Computed values

| Compound | Space group | Case | Functional | Calculated band gap E_g [eV] | expt. |
|---|---|---|---|---|---|
| NbMoCo | Cm | at 2.5 GPa | r2SCAN+rVV10 | 0.00 | - |
| Ga₃Se₂S | No. 156 | - | r2SCAN+D3(BJ) | 1.44 | - |
| LiS | No. 194 | - | DFT-HSE06 | 2.25 | - |
| InAl₂P₂Sb | No. 8 | - | DFT-PBEsol | 0.99 | - |
| PdSe | No. 166 | lattice fixed to that of PtSe | r2SCAN+rVV10 | 0.00 | PdSe (B34, P42/m): band gap = 0.2 eV (polycrystal, thermal gap, n-type) |
| C₃Cl₃BrN₂S₃ | No. 11 | - | PBEsol0 | 3.36 | - |
| CrB-type WB | - | ε_[010] = -1.6%, uniaxial | DFT-HSE06 | 0.00 | unstrained WB (Cmcm): band gap = 0 eV (a metal, no gap) |
| TaSe₂ | No. 166 | biaxially strained by +0.8% in the (0001) plane | OFR2 | 0.00 | unstrained TaSe2 (2H, P63/mmc): band gap = 0 eV (a metal, no gap) |
| Cs₂MnF₂Br₄ | No. 139 | lattice fixed to that of Cs₂MnF₂Cl₄ | DFT-HSE06 | 0.42 | - |
| In₂ZrC | No. 194 | - | BEEF-vdW | 0.00 | - |
| K₆OSe₂ | No. 164 | +1.5% [1-100]/[0001] shear strain | DFT-PBEsol | 1.67 | - |
| MgTaBi | No. 129 | lattice fixed to that of MgHfBi | DFT (LDA) | 0.00 | - |
| B₂Al₂NP₃ | No. 156 | +1% [11-20] uniaxial strain, lateral dimensions fixed | DFT-PBEsol | 0.00 | - |
| MgCuZn₂O₄ | No. 121 | - | PBEsol+DMFT | 3.10 | - |
| Ti₂SiCrC₄ | No. 156 | - | TPSS | 0.00 | - |
| K₂CaHfSe₄ | No. 10 | - | WC | 0.88 | - |